DFT results

B6O (space group R-3m) by r²SCAN => G_iso 220 GPa, E (polycrystalline average) 504 GPa, aggregate Poisson's ratio 0.146, C11 617 GPa, C12 127 GPa, C13 48.1 GPa; vs measured: shear modulus 207 GPa (polycrystal, 99% dense, pulse-echo ultrasound), Young's modulus 459 GPa (ceramic, 298 K, with <1% B2O3, extrapolated to zero porosity)
rock-salt PbTe (space group Fm-3m) by PBEsol => unit cell dimension a 6.442 angstrom; vs measured: a = 6.443 Å (rock salt, 300 K)
NiO (space group Fm-3m) by RPBE => ωTO(Γ) 308 cm^-1; vs measured: zone-centre TO phonon 400 cm⁻¹ (298 K, green NiO, infrared)
FeB-type ZrSi by r²SCAN => V/N 17.6 Å³ per atom; vs measured: volume 17.41 Å³/atom (diffraction)
Ag2MoO4 (space group Fd-3m) by PBE+U => high-frequency dielectric constant ε∞ 5.07
YAuGe (space group P63mc) by BEEF-vdW => heat of formation -0.78 eV/atom
orthorhombic SmAlO3 by r2SCAN+rVV10 => bulk modulus K 204 GPa; vs measured: bulk modulus 198 GPa (perovskite, isotropic aggregate)
Ba3Sr2Ti5O15 (space group C2/m) by r2SCANh => theoretical band gap 3.04 eV; vs measured: Ba0.6Sr0.4TiO3 (alloy, Pm-3m): optical gap 3.1 eV (ceramic, UV-vis absorption)
NiCr2O4 (space group Fd-3m) by LAK => G_iso 69.0 GPa, E (polycrystalline average) 185 GPa, aggregate Poisson's ratio 0.338, C11 256 GPa, C12 156 GPa, C13 156 GPa; vs measured: C11 252 GPa (spinel), C12 140 GPa (spinel)
NaVSi2O6 (space group C2/c) by LDA => magnetization M 0.20 μB/atom
Rb5Li6B11O22 (space group C2) by vdW-DF2 => unit cell dimension a 11.833 angstrom, lattice constant b 7.177 angstrom, unit cell dimension c 14.028 angstrom, unit-cell angle β 107.22 °
KEuPSe4 (space group P21/m) by r²SCAN => energy of cohesion 3.53 eV/atom
Mn3Sn (space group P63/mmc) by rev-vdW-DF2 => V/N 13.9 Å³ per atom; vs measured: volume 15.77 Å³/atom (diffraction)
spinel ZnCr2Se4 by HSEsol => V/N 20.3 Å³ per atom
rock-salt AgCl by vdW-DF-cx => vL 3.31 km s⁻¹, speed of sound (shear) 1.13 km s⁻¹, ΘD 132 K; vs measured: longitudinal speed of sound 3.114 km/s (rock salt, 295 K, Hill average of single-crystal elastic constants, ultrasonic pulse), transverse speed of sound 1.206 km/s (rock salt, 300 K, Hill average of single-crystal constants, ultrasonic pulse), Debye temperature 183 K (298 K, calorimetric, fitted to room-temperature data)
α-SnO by r²SCAN => theoretical smallest valence-to-conduction band separation at the same k-point 2.31 eV; vs measured: smallest direct gap 2.27 eV
chalcopyrite AgAlSe2 (space group I-42d) by rev-vdW-DF2 => heat of formation -0.60 eV/atom
Ba3Gd2P4S16 (space group Pbcn) by PBE => V/N 26.1 Å³ per atom; vs measured: volume 24.87 Å³/atom (293 K, diffraction)
CaSiN2 (space group Pbca), structure relaxed at the r²SCAN level by G₀W₀@PBE => theoretical smallest valence-to-conduction band separation at the same k-point 5.13 eV; vs measured: optical gap 4.16 eV (orthorhombic, approximate value, diffuse reflection spectrum)
MnPS3 (space group C2/m) by RPBE (remark: it relaxed far from the starting structure) => heat of formation -0.41 eV/atom
Zn4Si2O7(OH)2·H2O (space group Imm2) by SCAN => heat of formation -1.88 eV/atom; vs measured: formation enthalpy -3865 kJ/mol for Zn4Si2H4O10 (298.15 K, melt solution calorimetry)
alpha-Ti (space group P63/mmc) by HSEsol => ΘD 509 K; vs measured: Debye temperature 420 K (compiled low-temperature limit)
monoclinic SrCrO4 by vdW-DF-cx => V/N 14.2 Å³ per atom; vs measured: volume 14.26 Å³/atom (diffraction)
NH4Cl phase III by PBE0 => unit cell dimension a 3.862 angstrom
Eu (space group Im-3m) by PBE => C33 18.0 GPa, C44 17.8 GPa, C66 17.8 GPa
Li2B4O7 (space group I41cd) by HSEsol, Reuss's bound, as under hydrostatic pressure => bulk modulus K 35 GPa
CuH (space group P63mc) by r²SCAN => C33 167 GPa, C44 37.3 GPa, C66 36.1 GPa
smithsonite (ZnCO3) (space group R-3c) by PBEsol => theoretical band gap 3.63 eV
beta-RuP4 (space group P-1), on the r2SCAN structure by HISS => theoretical band gap 2.40 eV; vs measured: band gap 0.64 eV (h, triclinic, powder, 400 to 550 K, thermal gap, twice the resistivity activation energy, resistivity vs temperature)
bcc V by RPBE => C33 253 GPa, C44 25.5 GPa, C66 25.5 GPa; vs measured: C44 43.1 GPa (bcc, single crystal)
zinc-blende CuCl by PBE => C33 57.1 GPa, C44 16.3 GPa, C66 16.3 GPa; vs measured: C44 14.5 GPa (cubic)
antiferroelectric orthorhombic PbHfO3 by HSEsol => unit cell dimension a 5.822 angstrom, lattice constant b 11.653 angstrom, unit cell dimension c 8.120 angstrom; vs measured: a = 5.858, b = 11.722, c = 8.225 Å (diffraction, on the paper's own axes)